Calculated properties

MS0 run on UMn2Ge2 (space group I4/mmm, tetragonal) finished: net magnetization = 1.22 Bohr magnetons per atom [observed: net moment 1.2 μB/atom (roughly, at a low temperature, by pulsed-field magnetisation, on a single crystal)]